* WSSe (space group P-6m2): GGA-PBEsol theoretical widest gap in the density of states around EF 0.847 eV, theoretical energy gap between occupied and unoccupied states 0.847 eV; vs expt.: WSSe (P3m1): optical gap 1.89 eV (film, 1 layer, 4 K, reflectance contrast and photoluminescence)